## hexagonal CdSe
PBEsol on HSE06 bands + SOC results
electron mobility averaged over all directions at 300 K: 705.5 cm²/Vs
electron mobility (⊥ c, 300 K): 696.9 cm²/Vs
electron mobility along the c axis at 300 K: 722.8 cm²/Vs
μe along the stress axis at 300 K: 696.9 cm²/Vs
average μe perpendicular to the stress direction at T = 300 K: 709.8 cm²/Vs
hole mobility at 300 K averaged over x, y and z: 37.94 cm²/Vs
experiment: electron mobility = 650 cm²/(V s) (298 K), electron mobility = 650 cm²/(V s) (hexagonal (α)), electron mobility = 650 cm²/(V s) (300 K, undoped), hole mobility = 50 cm²/(V s) (300 K)

## Mg1 S1 Se1 Zn1 (space group R3m, no. 160), (101̄0) biaxial strain, ε = -1.6%
PBEsol on HSE06 bands + SOC results
electron mobility averaged over all directions at 300 K: 436.9 cm²/Vs
average in-plane electron mobility at 300 K (strain plane): 418.5 cm²/Vs
out-of-plane component of the electron mobility μn under in-plane strain (300 K): 473.6 cm²/Vs
hole mobility at 300 K averaged over x, y and z: 53.15 cm²/Vs
300 K average hole mobility in the plane of the applied strain: 58.14 cm²/Vs
hole mobility perpendicular to the strained plane at 300 K: 43.16 cm²/Vs

## MgTiRhAl (space group F-43m)
PBEsol on HSE06 bands + SOC results
electron mobility averaged over all directions at 300 K: 43.75 cm²/Vs
hole mobility at 300 K averaged over x, y and z: 23.98 cm²/Vs

## 4H-SnS₂ (space group P6₃mc, no. 186), under uniaxial strain of -3.6% in the [112̄0] direction
PBEsol on HSE06 bands + SOC results
electron mobility averaged over all directions at 300 K: 105.5 cm²/Vs
μe along the stress axis at 300 K: 96.96 cm²/Vs
average μe perpendicular to the stress direction at T = 300 K: 109.7 cm²/Vs
hole mobility at 300 K averaged over x, y and z: 36.41 cm²/Vs
μp (∥ stress, 300 K): 85.34 cm²/Vs
300 K mobility of holes averaged over directions perpendicular to the stress: 11.95 cm²/Vs
experiment: unstrained SnS2 (P-3m1): electron mobility = 50 cm²/(V s) (single crystal)

## MgTe (space group Fm-3m), +1.5% biaxial strain in the (001) plane
PBEsol on HSE06 bands + SOC results
electron mobility averaged over all directions at 300 K: 190.0 cm²/Vs
average in-plane electron mobility at 300 K (strain plane): 213.3 cm²/Vs
out-of-plane component of the electron mobility μn under in-plane strain (300 K): 143.4 cm²/Vs
hole mobility at 300 K averaged over x, y and z: 42.12 cm²/Vs
300 K average hole mobility in the plane of the applied strain: 45.64 cm²/Vs
hole mobility perpendicular to the strained plane at 300 K: 35.07 cm²/Vs

## ScIn2YN4 (space group C2/m)
PBEsol on HSE06 bands + SOC results
electron mobility averaged over all directions at 300 K: 730.3 cm²/Vs
hole mobility at 300 K averaged over x, y and z: 80.28 cm²/Vs

## ordered Sc₀.₇₅In₀.₂₅N (space group P4/mmm, no. 123), under uniaxial strain of +0.5% in the [001] direction
PBEsol on HSE06 bands + SOC results
electron mobility averaged over all directions at 300 K: 379.4 cm²/Vs
average μe perpendicular to the stress direction at T = 300 K: 569.1 cm²/Vs

## O1 Zn1, (101̄0) biaxial strain, ε = +1.6%
PBEsol on HSE06 bands + SOC results
electron mobility averaged over all directions at 300 K: 370.2 cm²/Vs
average in-plane electron mobility at 300 K (strain plane): 365.2 cm²/Vs
out-of-plane component of the electron mobility μn under in-plane strain (300 K): 380.1 cm²/Vs
experiment: unstrained O1 Zn1 (zincite, P63mc): electron mobility = 200 cm²/(V s) (lattice mobility)

## MgAg2GeS4 (space group P-42m)
PBEsol on HSE06 bands + SOC results
electron mobility averaged over all directions at 300 K: 220.0 cm²/Vs
electron mobility (⊥ c, 300 K): 199.3 cm²/Vs
electron mobility along the c axis at 300 K: 261.5 cm²/Vs
hole mobility at 300 K averaged over x, y and z: 13.40 cm²/Vs
hole mobility in the ab plane at 300 K: 17.59 cm²/Vs
c-axis μp at 300 K: 5.032 cm²/Vs

## cinnabar (HgS) (space group P3₂21, no. 154), (0001) biaxial strain, ε = +1%
PBEsol on HSE06 bands + SOC results
electron mobility averaged over all directions at 300 K: 44.89 cm²/Vs
average in-plane electron mobility at 300 K (strain plane): 37.06 cm²/Vs
out-of-plane component of the electron mobility μn under in-plane strain (300 K): 60.54 cm²/Vs
experiment: unstrained HgS (cinnabar (trigonal), P3121): electron mobility = 50 cm²/(V s)

## wurtzite BeS (space group P6₃mc, no. 186)
PBEsol on HSE06 bands + SOC results
remark: doubtful
electron mobility averaged over all directions at 300 K: 539.4 cm²/Vs
electron mobility (⊥ c, 300 K): 443.6 cm²/Vs
average in-plane electron mobility at 300 K (strain plane): 587.2 cm²/Vs
out-of-plane component of the electron mobility μn under in-plane strain (300 K): 443.6 cm²/Vs

## InGaZnO4 (space group R3m), -3% biaxial strain in the (0001) plane
PBEsol on HSE06 bands + SOC results
electron mobility averaged over all directions at 300 K: 325.6 cm²/Vs
average in-plane electron mobility at 300 K (strain plane): 334.3 cm²/Vs
out-of-plane component of the electron mobility μn under in-plane strain (300 K): 308.4 cm²/Vs
experiment: InGaZnO4 (amorphous): electron mobility = 15 cm²/(V s) (Hall mobility, high-quality film, as deposited, 3-5e19 carriers per cm3)

## C2 Si1 Ti1 (space group P4̄m2, no. 115), under uniaxial strain of -1% in the [001] direction
PBEsol on HSE06 bands + SOC results
electron mobility averaged over all directions at 300 K: 214.4 cm²/Vs
μe along the stress axis at 300 K: 114.8 cm²/Vs
average μe perpendicular to the stress direction at T = 300 K: 264.2 cm²/Vs
hole mobility at 300 K averaged over x, y and z: 250.9 cm²/Vs
μp (∥ stress, 300 K): 337.9 cm²/Vs
300 K mobility of holes averaged over directions perpendicular to the stress: 207.3 cm²/Vs

## LiAlSe2 (space group P-3m1)
PBEsol on HSE06 bands + SOC results
electron mobility averaged over all directions at 300 K: 83.13 cm²/Vs
electron mobility (⊥ c, 300 K): 101.6 cm²/Vs
electron mobility along the c axis at 300 K: 46.23 cm²/Vs
hole mobility at 300 K averaged over x, y and z: 24.81 cm²/Vs
hole mobility in the ab plane at 300 K: 31.30 cm²/Vs
c-axis μp at 300 K: 11.84 cm²/Vs

## Cd1 Te1, (111) biaxial strain, ε = +1%
PBEsol on HSE06 bands + SOC results
electron mobility averaged over all directions at 300 K: 1184 cm²/Vs
average in-plane electron mobility at 300 K (strain plane): 1189 cm²/Vs
out-of-plane component of the electron mobility μn under in-plane strain (300 K): 1174 cm²/Vs
hole mobility at 300 K averaged over x, y and z: 101.7 cm²/Vs
300 K average hole mobility in the plane of the applied strain: 75.18 cm²/Vs
hole mobility perpendicular to the strained plane at 300 K: 154.8 cm²/Vs
experiment: unstrained Cd1 Te1 (F-43m): hole mobility = 100 cm²/(V s) (295 K); unstrained Cd1 Te1 (zincblende, F-43m): electron mobility = 1050 cm²/(V s) (300 K, high purity)

## B1 Mg3 N3 (space group P4/mmm, no. 123), (001) biaxial strain, ε = -1%
PBEsol on HSE06 bands + SOC results
electron mobility averaged over all directions at 300 K: 185.2 cm²/Vs
average in-plane electron mobility at 300 K (strain plane): 223.7 cm²/Vs
out-of-plane component of the electron mobility μn under in-plane strain (300 K): 108.1 cm²/Vs

## bct Si (space group I4/mmm, no. 139)
PBEsol on HSE06 bands + SOC results
electron mobility averaged over all directions at 300 K: 1376 cm²/Vs
electron mobility (⊥ c, 300 K): 1629 cm²/Vs
electron mobility along the c axis at 300 K: 871.9 cm²/Vs
hole mobility at 300 K averaged over x, y and z: 808.4 cm²/Vs
hole mobility in the ab plane at 300 K: 954.2 cm²/Vs
c-axis μp at 300 K: 516.8 cm²/Vs
experiment: Si (cubic, Fd-3m): electron mobility = 1500 cm²/(V s) (298 K); Si (diamond cubic): electron mobility = 0.135 m²/(V s) (300 K, intrinsic); Si (diamond, Fd-3m): electron mobility = 1350 cm²/(V s) (300 K, pure), hole mobility = 505 cm²/(V s) (300 K, intrinsic); Si (phase not stated): hole mobility = 480 cm²/(V s) (300 K, heavy-mass holes), hole mobility = 500 cm²/(V s) (p-type, doping below 1e15 cm-3, approximate)

## chalcopyrite BeSiN2 (space group I-42d), +0.75% biaxial strain in the (100) plane
PBEsol on HSE06 bands + SOC results
remark: doubtful
electron mobility averaged over all directions at 300 K: 1045 cm²/Vs
average in-plane electron mobility at 300 K (strain plane): 1129 cm²/Vs

## ordered Si₀.₅Sn₀.₅ (space group Imm2, no. 44), under uniaxial strain of -1.5% in the [001] direction
PBEsol on HSE06 bands + SOC results
electron mobility averaged over all directions at 300 K: 2738 cm²/Vs
average μe perpendicular to the stress direction at T = 300 K: 2407 cm²/Vs
hole mobility at 300 K averaged over x, y and z: 3135 cm²/Vs
μp (∥ stress, 300 K): 6076 cm²/Vs
300 K mobility of holes averaged over directions perpendicular to the stress: 1665 cm²/Vs

## rutile GeO₂ (space group P4₂/mnm, no. 136)
PBEsol on HSE06 bands + SOC results
electron mobility averaged over all directions at 300 K: 427.6 cm²/Vs
electron mobility (⊥ c, 300 K): 375.4 cm²/Vs
electron mobility along the c axis at 300 K: 532.1 cm²/Vs
μe along the stress axis at 300 K: 532.1 cm²/Vs
average μe perpendicular to the stress direction at T = 300 K: 375.4 cm²/Vs

## wurtsalt ZnZrN₂, (0001) biaxial strain, ε = +1.5%
PBEsol on HSE06 bands + SOC results
electron mobility averaged over all directions at 300 K: 20.61 cm²/Vs
average in-plane electron mobility at 300 K (strain plane): 27.05 cm²/Vs
out-of-plane component of the electron mobility μn under in-plane strain (300 K): 7.732 cm²/Vs
hole mobility at 300 K averaged over x, y and z: 99.10 cm²/Vs
300 K average hole mobility in the plane of the applied strain: 125.3 cm²/Vs
hole mobility perpendicular to the strained plane at 300 K: 46.64 cm²/Vs

## B2NP (space group P3m1)
PBEsol on HSE06 bands + SOC results
remark: doubtful
electron mobility averaged over all directions at 300 K: 443.3 cm²/Vs
electron mobility (⊥ c, 300 K): 336.5 cm²/Vs
average in-plane electron mobility at 300 K (strain plane): 496.7 cm²/Vs
out-of-plane component of the electron mobility μn under in-plane strain (300 K): 336.5 cm²/Vs
hole mobility at 300 K averaged over x, y and z: 435.5 cm²/Vs
hole mobility in the ab plane at 300 K: 504.8 cm²/Vs

## Ca1 Mg1 Se2 (space group R3m, no. 160)
PBEsol on HSE06 bands + SOC results
electron mobility averaged over all directions at 300 K: 20.81 cm²/Vs
electron mobility (⊥ c, 300 K): 25.60 cm²/Vs
electron mobility along the c axis at 300 K: 11.23 cm²/Vs
hole mobility at 300 K averaged over x, y and z: 27.33 cm²/Vs
hole mobility in the ab plane at 300 K: 12.72 cm²/Vs
c-axis μp at 300 K: 56.55 cm²/Vs

## Cs1 Mg2 Na1 P2 (space group P4mm, no. 99)
PBEsol on HSE06 bands + SOC results
electron mobility averaged over all directions at 300 K: 175.1 cm²/Vs
electron mobility (⊥ c, 300 K): 188.8 cm²/Vs
electron mobility along the c axis at 300 K: 147.5 cm²/Vs
hole mobility at 300 K averaged over x, y and z: 12.47 cm²/Vs
hole mobility in the ab plane at 300 K: 16.36 cm²/Vs
c-axis μp at 300 K: 4.692 cm²/Vs